The (110) surface of Sc<sub>4</sub>RhPd<sub>3</sub> intermetallic in P4/mmm, #123 (slab thickness = 9.1 Å) was studied in DFT (LDA), where its mean density of states in a window of roughly ±0.2 eV centred on E<sub>F</sub> equals 0.627 states/eV per atom.

SnPt<sub>4</sub>Ge<sub>3</sub>Se<sub>4</sub> in P1, #1 was studied in DFT-PBEsol, where its formation energy per atom equals -0.6 eV per atom.

Within DFT-HSE06, the (11-20) surface of CdGa2HfO6 in P-3m1 (6.8 Å film) is found to have a theoretical minimum direct band gap of 3.332 eV.

the (10-10) Zr<sub>8</sub>NO<sub>2</sub> surface in P-3m1, #164 (slab thickness = 11.7 Å) was studied in DFT-HSE06, where its work function equals 3.1 eV.

Within DFT-r2SCAN, the (100) surface of HfRh2Al5 in I4/mmm (4.1 Å film) is found to have a surface energy γ of 2.0 J m-2.

CuInSnTe2Se2 in P1 was studied in DFT-r2SCAN, where its formation energy per atom equals -0.4 eV per atom.

Experimentally, CaCuO2 (P4/mmm) has a bulk modulus of 96 GPa. calcium copper oxide (CaCuO<sub>2</sub>) in Cmmm, #65 was studied in DFT-PBEsol, where its bulk elastic modulus equals 118 GPa.

RhCo3Ni2 in P3m1 was studied in DFT-PBEsol, where its formation energy per atom equals 0.1 eV per atom.